According to r2SCAN+D3(BJ), trigonal Zr3TeS5 (space group P31m) has a volume per atom of 25 A^3/atom.
According to r²SCAN, rhombohedral RbTmO2 (space group R-3m) has a volume per atom of 17 A^3/atom. Experimentally, it has a volume of 16.57 Å³/atom (diffraction).
At the PBEsol level, L10 NiPt (space group P4/mmm) shows a volume per atom of 13 A^3/atom.
At the LDA level, orthorhombic Ta2WVS8 (space group Imm2) (at 0.5 gigapascals) shows a volume per atom of 17 A^3/atom.
At the HSE06 level, tetragonal TaRhNi2 (space group P4/mmm) shows a volume per atom of 13 A^3/atom.
According to vdW-DF3-opt2, trigonal SbS (space group P-3m1) has a volume per atom of 25 A^3/atom.
At the r²SCAN level, trigonal Ga3In2SbN3As3 (space group P31m) shows a volume per atom of 19 A^3/atom.
At the rigid-ion Morse (force field) level, CaIrO3-type Al2O3 (space group Cmcm) (at 4.5 GPa) shows a volume per atom of 8 A^3/atom. Experimentally, Al2O3 (R-3c) at ambient pressure has a volume of 8.53 Å³/atom (diffraction).
According to PET-OMAD-S (machine-learned potential), Cs2PdTeO6 (space group P-3m1) has a volume per atom of 19 A^3/atom.
At the LDA level, CuCd2ScTe4 (space group I-42m) shows a volume per atom of 31 A^3/atom.
At the MACE-MPA-0 (machine-learned potential) level, rhombohedral Hf3Cr2C2N3 (space group R3m) shows a volume per atom of 11 A^3/atom.
At the PET-OMat-S (machine-learned potential) level, GdMnSi (space group P4/nmm) (+0.5% biaxial strain in the (100) plane) shows a volume per atom of 19 A^3/atom.
According to PET-OMat-S (machine-learned potential), orthorhombic ZrCrSi4C6 (space group Pmm2) (uniaxial [001] strain of -2%) has a volume per atom of 11 A^3/atom.
At the HSE06 level, orthorhombic Li2Si3O7 (space group Pbcm) (uniaxial [100] strain of -1.6%) shows a volume per atom of 12 A^3/atom. In the lab, unstrained Li2Si3O7 (Pbcm) shows a volume of 11.95 Å³/atom (298 K, diffraction).
According to HSE06+D3(BJ), triclinic C17H22B10 (space group P-1) (remark: doubtful: the cell isn't fully relaxed) has a volume per atom of 9 A^3/atom. In experiments on it, the volume is 9.63 Å³/atom (293 K, diffraction).
According to MACE-MPA-0 (machine-learned potential), hexagonal Fe5Si (space group P-62m) ((0001) in-plane biaxial strain of +1%) has a volume per atom of 12 A^3/atom.
At the HSE06+D3 level, triclinic C9H5N (space group P-1) shows a volume per atom of 11 A^3/atom. Experimentally, C9H5N (P-1) has a volume of 11.57 Å³/atom (173 K, diffraction).
According to PBEsol, trigonal Co2Cu3In5 (space group P3m1) (at 16 gigapascals) (remark: doubtful: the cells may be in different spin or electronic states, so their differences needn't come from the stated change) has a volume per atom of 15 A^3/atom.
According to r²SCAN, cubic LaIrSi (space group P2_13) (at 2 gigapascals) has a volume per atom of 22 A^3/atom. In experiments on LaIrSi (P213) at ambient pressure, the volume is 21.47 Å³/atom (diffraction).
At the r²SCAN level, MgZr2Pt9 (space group P4/mmm) (+2% biaxial strain in the (110) plane) shows a volume per atom of 16 A^3/atom.
According to r2SCAN+D3(BJ), orthorhombic CTe2 (space group Cmce) (at 0.5 gigapascals) has a volume per atom of 32 A^3/atom.
At the LAK level, Ti2Zr2O (space group P4/mmm) shows a volume per atom of 17 A^3/atom.
According to HSE06, HgScAu (space group P-62m) has a volume per atom of 20 A^3/atom.
According to PBEsol, TiTa4 (space group Fmmm) has a volume per atom of 17 A^3/atom.
At the SevenNet-0 (machine-learned potential) level, cubic ScMnNi4 (space group F-43m) shows a volume per atom of 13 A^3/atom.
According to r²SCAN, rhombohedral As4Te3 (space group R-3m) has a volume per atom of 27 A^3/atom.
According to r²SCAN, orthorhombic ordered InTe0.5S0.5 (space group Ima2) ((001) in-plane biaxial strain of -1.2%) has a volume per atom of 29 A^3/atom.
At the rVV10 level, monoclinic ordered In2S0.5Se0.5Te2 (space group Cm) shows a volume per atom of 30 A^3/atom.
According to r²SCAN, monoclinic Ca2Mg2AgAu3Zn2 (space group C2) has a volume per atom of 21 A^3/atom.
According to MACE-MPA-0 (machine-learned potential), monoclinic WMoRu5Ir (space group C2) has a volume per atom of 15 A^3/atom.
At the rev-vdW-DF2 level, tetragonal V2Se (space group P4/nmm) shows a volume per atom of 16 A^3/atom.
At the LDA level, tetragonal Co2PtAl3 (space group P4/mmm) shows a volume per atom of 12 A^3/atom.